[DFT (PBEsol)] ordered Zr0.5Ti0.5O2 (space group Cm), +1% biaxial strain in the (001) plane: cell parameter a = 12.78 Å, b = 3.933 Å, lattice constant c = 9.007 Å, D_calc = 4.210 g/cc, ⟨dNN⟩ = 1.898 Å, shortest O–X distance (X in the first shell) = 1.757 Å [experiment: unstrained Zr0.5Ti0.5O2 (orthorhombic, Pbcn): density 5.15 g/cm³ (theoretical density from unit cell)]
[PBE+D3(BJ)] InGa3Te2Se2 (space group P3m1): volume = 28.4 Å^3/atom
[SevenNet-l3i5 (machine-learned potential)] LiAuB2C2 (space group P-3m1): lowest ω_opt(Γ) (< 0 if imaginary) = 22.72 cm⁻¹
[PBE+U] CsAgCoF4 (space group P21/c): cell parameter a = 6.198 Å, b = 9.425 Å, lattice constant c = 12.31 Å, interaxial angle β in the conventional cell = 119.8 °
[DFT (PBEsol)] CaZnTi2O6 (space group P4/mmm): formation energy from the elements = -2.59 eV per atom
[SevenNet-l3i5 (machine-learned potential)] MgZnSn2O6 (space group R3) (remark: without LO-TO splitting): highest Γ-point phonon frequency = 597 cm⁻¹
[HSE06@PBE] ordered Sn0.5Ge0.5O2 (space group Cmmm), -0.75% uniaxial strain along [010]: calculated lowest direct bandgap = 2.382 eV
[DFT (LDA)] ordered In0.5Ga0.5Se, sheet, +4% biaxial strain in its plane: strain energy = 24.83 meV per atom, average in-plane stress (tensile positive) = 2.850 N/m
[PBE+U] SrNdCo4O7 (space group C2): cell parameter a = 8.878 Å, b = 9.113 Å, lattice constant c = 6.241 Å, interaxial angle β in the conventional cell = 134.5 °
[PET-OMat-S (machine-learned potential)] Rb2Sr2Cl3I3 (space group Pmmm): volume = 45.5 Å^3/atom
[hybrid DFT (HSE06)] ZrSnTe4, sheet: calculated band-gap energy = 0.00 eV
[PET-OMAD-S (machine-learned potential)] LiBSe2 (space group P3m1): volume = 17.8 Å^3/atom
[PET-OMat-S (machine-learned potential)] In5AlAs6 (space group Cm), -1.5% uniaxial strain along [100]: volume = 28.3 Å^3/atom
[DFT (PBEsol)] CdCl2 (space group P42/mnm): formation energy from the elements = -1.12 eV per atom [experiment: CdCl2 (R-3m): formation enthalpy -391.5 kJ/mol (298 K)]
[rev-vdW-DF2] InN (indium(III) nitride) (space group P63/mmc): formation energy from the elements = 0.32 eV per atom [experiment: InN (P63mc): formation enthalpy -4.8 kcal/mol, or -0.104 eV/atom (298 K)]
[DFT (PBE)] FeCo2CSn (space group P4/mmm), +0.75% biaxial strain in the (001) plane: cell parameter a = 3.868 Å, lattice constant c = 3.873 Å, D_calc = 8.722 g/cc, ⟨dNN⟩ = 2.095 Å, shortest Fe–X distance (X in the first shell) = 1.937 Å, longest Fe–X distance (X = first-shell neighbor) = 1.937 Å
[DFT (PBEsol)] Ba2VNbO6 (space group P4/mmm), +0.75% uniaxial strain along [001]: average lateral strain = -0.161 %
[PBE+D3(BJ)] AlB5N4P2 (space group Amm2): volume = 11.8 Å^3/atom
[GFN1-xTB (tight binding)] Sn3Si4Ge7 (space group R3m), R3m order with 29% unlike pairs: Voigt–Reuss–Hill shear modulus = 28.41 GPa, polycrystalline Young's modulus (Hill) = 74.59 GPa, elastic constant C11 = 105.8 GPa, elastic constant C12 = 47.23 GPa, elastic constant C13 = 42.43 GPa, elastic constant C33 = 122.9 GPa
[SevenNet-0 (machine-learned potential)] Sc4ZnPb (space group P-6m2): volume = 22.6 Å^3/atom
[DFT (PBEsol)] CuPt-ordered GaP0.5As0.5 (space group R3m), on the lattice of Al2PAs: lowest ω_opt(Γ) (< 0 if imaginary) = 69.68 cm⁻¹
[SevenNet-l3i5+D3(BJ) (machine-learned potential)] PbFCl-type calcium hydride bromide, +2% biaxial strain in the (001) plane: volume = 19.3 Å^3/atom [experiment: unstrained CaHBr (P4/nmm): volume 19.62 Å³/atom (diffraction)]
[hybrid DFT (HSE06)] WSSe, sheet, +1% biaxial strain in its plane (remark: doubtful): electron affinity (EA) = 4.18 eV
[DFT (PBEsol)] TiSi (space group Cmmm), +0.8% uniaxial strain along [001] (remark: without LO-TO splitting): highest Γ-point phonon frequency = 359 cm⁻¹